Simulation summary

Calculations on trigonal ordered Sn$_{0.125}$Ge$_{0.875}$ (P3m1) ((0001) biaxial strain, ε = +1.5%) with GFN1-xTB (tight binding) yield a mean atomic volume of 25.7 Å³/atom.
Calculations on rhombohedral PbAl$_{4}$ (R-3m) with PET-OMat-S (machine-learned potential) yield a mean atomic volume of 20.7 Å³/atom.
Calculations on hexagonal Mo$_{3}$InSe$_{3}$ (P6$_{3}$/m) ((0001) biaxial strain, ε = -2%) with PET-OMat-S (machine-learned potential) yield a mean atomic volume of 22.1 Å³/atom.
Calculations on orthorhombic ordered Ta$_{0.5}$Nb$_{0.5}$P (Imm2) ((001) biaxial strain, ε = -1%) with PET-MAD-S 1.6 (machine-learned potential) yield a mean atomic volume of 15.7 Å³/atom.
Calculations on hexagonal Sr$_{5}$Bi$_{3}$ (P6$_{3}$/mcm) with PET-OMAD-S (machine-learned potential) yield a mean atomic volume of 37.2 Å³/atom.
With MACE-MPA-0 (machine-learned potential), we obtain for PtNiCu2 (Pmm2) a mean atomic volume of 12.7 Å³/atom.
When Ti6BSi2 (P-62m) is measured, the volume is 14.86 Å³/atom (diffraction). Calculations on hexagonal Ti$_{6}$BSi$_{2}$ (P-62m) with SevenNet-0 (machine-learned potential) yield a mean atomic volume of 14.7 Å³/atom.
Calculations on LaAgO3 (R-3c) (started as R-3c) with GGA-PBEsol yield a mean atomic volume of 13.3 Å³/atom.
In experiments on unstrained MnO (Fm-3m), the volume is 10.98 Å³/atom (diffraction). With rigid-ion Morse (force field), we obtain for rhombohedral MnO (R-3m) ((0001) biaxial strain, ε = -2%) a mean atomic volume of 10.7 Å³/atom.
With GGA-PBE, we obtain for tetragonal HfSn$_{3}$O$_{8}$ (P-4m2) (P = 4 GPa) a mean atomic volume of 11.5 Å³/atom.
As measured, Y2O3 (Ia-3) has a volume of 14.81 Å³/atom (diffraction). Calculations on orthorhombic Y$_{2}$O$_{3}$ (Pccn) with r²SCAN yield a mean atomic volume of 14.7 Å³/atom.
With PET-OMAD-S (machine-learned potential), we obtain for monoclinic TaNb$_{2}$N$_{3}$ (Cm) a mean atomic volume of 10.7 Å³/atom.
Calculations on tetragonal Ag$_{2}$GaVTe$_{4}$ (I-4) (uniaxial strain ∥ [001]: +1%) with SevenNet-0 (machine-learned potential) yield a mean atomic volume of 31.4 Å³/atom.
Calculations on trigonal TiSnS$_{3}$Se (P3m1) with rev-vdW-DF2 yield a mean atomic volume of 21.0 Å³/atom.
Calculations on trigonal ordered Hf$_{0.75}$Zr$_{0.25}$SSe (P3m1) ((0001) biaxial strain, ε = +1.6%) with PET-OMat-S+D3(BJ) (machine-learned potential) yield a mean atomic volume of 23.5 Å³/atom.
Calculations on orthorhombic Pt$_{2}$AgCu$_{5}$ (Cmmm) ((010) biaxial strain, ε = +1.5%) with GGA-PBEsol yield a mean atomic volume of 13.1 Å³/atom.
In the lab, CaTiO3 (Pnma) shows a volume of 11.18 Å³/atom (diffraction). Calculations on rhombohedral CaTiO$_{3}$ (R-3) with PET-OMAD-S (machine-learned potential) yield a mean atomic volume of 11.9 Å³/atom.
Experiment gives Bi (R-3m) a volume of 34.99 Å³/atom (4 K, diffraction). Calculations on tetragonal Bi (P4/nmm) with GGA-PBEsol yield a mean atomic volume of 33.3 Å³/atom.
When unstrained Co2B (I4/mcm) is measured, the volume is 8.85 Å³/atom (diffraction). With PET-OMat-S (machine-learned potential), we obtain for Co2B (I4/mcm) (-1.5% biaxial strain in the (001) plane) a mean atomic volume of 8.5 Å³/atom.
With PET-OMAD-S (machine-learned potential), we obtain for hexagonal YGaGe (P-62m) a mean atomic volume of 20.2 Å³/atom.
Experiment gives unstrained Ca3PbO (Pm-3m) a volume of 22.77 Å³/atom (diffraction). Calculations on antiperovskite Ca$_{3}$PbO (uniaxial strain ∥ [110]: +1%) with r²SCAN yield a mean atomic volume of 22.9 Å³/atom.
When unstrained TaV2 (Fd-3m) is measured, the volume is 15.29 Å³/atom (diffraction). Calculations on TaV$_{2}$ Laves phase (Fd-3m) ((001) biaxial strain, ε = +2.4%) with GGA-PBE yield a mean atomic volume of 15.4 Å³/atom.
With LDA, we obtain for tetragonal ordered Sn$_{0.5}$Ge$_{0.5}$O (P4/nmm) ((001) biaxial strain, ε = +1.5%) a mean atomic volume of 15.3 Å³/atom.
Experiment gives Au (Fm-3m) a volume of 16.96 Å³/atom (diffraction). Calculations on Au with GGA-PBEsol yield a mean atomic volume of 17.0 Å³/atom.
With PET-OMat-S (machine-learned potential), we obtain for orthorhombic PdPtNi$_{6}$ (Pmm2) a mean atomic volume of 12.1 Å³/atom.
With rev-vdW-DF2, we obtain for monoclinic Al$_{2}$B$_{3}$N$_{4}$P (Cm) (P = 4.5 GPa) a mean atomic volume of 10.5 Å³/atom.
With PBE+D4, we obtain for orthorhombic NaCuGaS$_{3}$ (Imm2) a mean atomic volume of 18.1 Å³/atom.
In experiments on CaSO4 (Cmcm), the volume is 12.73 Å³/atom (diffraction). With SevenNet-0 (machine-learned potential), we obtain for anhydrite (CaSO4) (Cmcm) a mean atomic volume of 13.2 Å³/atom.
Experimentally, unstrained Ca2PI (R-3m) has a volume of 29.75 Å³/atom (diffraction). With CHGNet 0.3.0 (machine-learned potential), we obtain for Ca2PI (R-3m) (+2.4% uniaxial strain along [11-20]) a mean atomic volume of 30.4 Å³/atom.
Calculations on monoclinic Sr$_{3}$Mg$_{3}$N$_{4}$ (P2/m) with r²SCAN yield a mean atomic volume of 18.3 Å³/atom.
In the lab, unstrained Ca2SiO4 (Pnma) shows a volume of 13.72 Å³/atom (diffraction). With rigid-ion Morse (force field), we obtain for calcio-olivine (Ca$_{2}$SiO$_{4}$) ((100) biaxial strain, ε = -1%) a mean atomic volume of 13.7 Å³/atom.
With GGA-PBEsol, we obtain for orthorhombic TiW$_{6}$ (Fmmm) a mean atomic volume of 15.8 Å³/atom.